DFT results

According to HSE06 hybrid DFT, pyrite-type PtBi2 in Pa-3 has a theoretical band-gap energy of 0.00 eV. As measured, it has a band gap of 0 eV (a metal, no gap).
At the revTPSS level, thortveitite (Sc2Si2O7) in C2/m shows a theoretical band-gap energy of 4.67 eV.
According to DFT (PBE), IrPt in #166 has a theoretical band-gap energy of 0.00 eV.
At the DFT-LDA level, Mo5Ta3 in #229 shows a theoretical band-gap energy of 0.00 eV.
At the HSE06@PBE level, a thin (11-20)-oriented layer of ordered Ga0.5Al0.5P (about 8 Å thick ({110} on the underlying cubic axes), with N for the outermost P) shows a theoretical band-gap energy of 1.00 eV.
According to r2SCAN meta-GGA, Si5C3SnGe in Cm has a theoretical band-gap energy of 0.00 eV.
At the HSEsol level, Ge2TiSiN4O2 in #1 shows a theoretical band-gap energy of 4.17 eV.
At the RPBE level, a thin (10-10)-oriented layer of BP (about 8 Å thick) shows a theoretical band-gap energy of 0.70 eV.
At the PBE0 level, ordered In0.25Ga0.25Al0.5P0.75As0.25 in #8 shows a theoretical band-gap energy of 2.50 eV.
At the PBE+D3+SOC level, NaCd3 in Fm-3m shows a theoretical band-gap energy of 0.00 eV.
At the PBE0@PBE level, a 2D form of La2GeBr2 in #166 (1 layer) shows a theoretical band-gap energy of 1.39 eV.
At the HSE03 level, the (100) face of WHfO4 in #4 (9.8 Å film) shows a theoretical band-gap energy of 0.68 eV.
At the r2SCAN meta-GGA level, the (110) face of Sn4Ni3 in #12 (7.6 Å film) shows a theoretical band-gap energy of 0.00 eV. Measurements on bulk Sn4Ni3 (C2/m) find a band gap of 0 eV (metallic, no gap).
According to PBE0@PBE, the (010) face of Y2O3 in #56 (6.1 Å film) has a theoretical band-gap energy of 5.06 eV. As measured, bulk Y2O3 (Ia-3) has a band gap of 5.6 eV (approximate value).
At the r²SCAN+rVV10 level, a 2D form of NbBiC2 in #160 (3 layers) shows a theoretical band-gap energy of 0.00 eV.
According to DFT (PBE), the (001) surface of pyrite-type PtP2 in Pa-3 (8.6 Å film) has a theoretical band-gap energy of 0.00 eV.
At the DFT (PBEsol) level, BiRbO2 in #15 shows a theoretical band-gap energy of 2.01 eV.
At the RPBE level, AlGaO3 in #155 shows a theoretical band-gap energy of 3.48 eV. Experimentally, AlGaO3 (alloy, R-3c) has a band gap of 6.45 eV (film, XPS energy-loss onset).
At the DFT (PBEsol) level, the (010) face of Cu5Ni in #65 (15.9 Å film) shows a theoretical band-gap energy of 0.00 eV.
At the r2SCAN meta-GGA level, a (111) film of LiZn (about 14 Å thick, with Pd for the outermost Li) shows a theoretical band-gap energy of 0.00 eV.
At the HSE06@PBE level, the (001) face of α-cristobalite SiO2 in #92 (8.9 Å film) shows a theoretical band-gap energy of 5.41 eV. Experimentally, bulk SiO2 (quartz, P3121) has a band gap of 9.3 eV (single crystal, 298 K, indirect).
According to HSEsol, As3P in #166 has a theoretical band-gap energy of 0.00 eV.
According to SCAN, the (10-11) face of BeF2 in #180 (13.3 Å film) has a theoretical band-gap energy of 6.86 eV.
At the DFT (PBEsol) level, NbYO4 in #13 shows a theoretical band-gap energy of 3.40 eV. Measurements on NbYO4 (C2/c) find an optical gap of 4.4 eV (at an unstated temperature, from Tauc plots of transmittance, on a single crystal).